Calculated properties

| formula | symmetry | case | measured | method | remark | result |
|---|---|---|---|---|---|---|
| monoclinic CdNiCl4 (cadmium nickel chloride) | C2/m, No. 12 | under uniaxial strain of -1.2% in the [010] direction | - | rVV10 | - | maximum atom-resolved spin moment 1.494 Bohr magnetons; ΔE vs. the undeformed cell 0.628 meV per atom; stress along the uniaxial loading direction (positive for tension) -0.750 GPa |
| cubic RhNiAuZn intermetallic | F-43m, No. 216 | - | - | PBEsol | - | theoretical density 13.07 g/cm³; mean nearest-neighbor separation 2.596 angstrom; cell parameter a 5.995 angstrom; Rh-site bond length averaged over the 8 nearest neighbours 2.596 angstrom |
| trigonal ordered Cd0.5Zn0.5S0.75Se0.25 | P3m1, No. 156 | - | - | r²SCAN | doubtful: it includes the strain energy of another functional's geometry | heat of formation -0.8 eV/atom |
| hexagonal NbRh6Ge6 (niobium rhodium germanide) | P6/mmm, No. 191 | - | - | PBEsol | - | cell parameter a 5.351 angstrom; c lattice constant 7.850 angstrom; theoretical density 9.778 g/cm³; mean nearest-neighbor separation 2.520 angstrom |
| orthorhombic Cr4OS3I4 | Pmm2, No. 25 | - | - | r²SCAN | - | magnetic moment per atom 1.0 μB/atom |
| hexagonal IrCuAl6 intermetallic | P-6m2, No. 187 | under 5 GPa | - | PET-MAD-S 1.6 (machine-learned potential) | - | volume per atom 15 Å³ per atom |
| orthorhombic ordered Si0.5Ge0.5O2 | Cmmm, No. 65 | - | - | GW (G₀W₀@PBE) | - | calculated electronic band gap 5.0 eV |
| cubic ScTaFe2 intermetallic | Fm-3m, No. 225 | - | - | PBEsol | doubtful | electronic DOS in a window of about ±0.2 eV centered on the Fermi energy 0.296 states/eV per atom; Fermi-surface average of v_F 2.527 10⁵ m/s |
| MoTiC2 | P-3m1 | - | - | PBEsol | - | volume per atom 10 Å³ per atom |
| trigonal ordered In0.5Sc0.5N | P3m1, No. 156 | keeping the InAlN2 lattice | - | LDA | - | calculated direct gap E_g,dir 1.950 eV |
| GeSb2SeTe3 | - | sheet | - | rev-vdW-DF2 | doubtful | IP 6.0 eV |
| CaZn2P2 | P-3m1 | -1% uniaxial strain along [0001] | unstrained CaZn2P2 (P-3m1): volume 19.31 Å³/atom (diffraction) | PBEsol | - | volume per atom 18 Å³ per atom |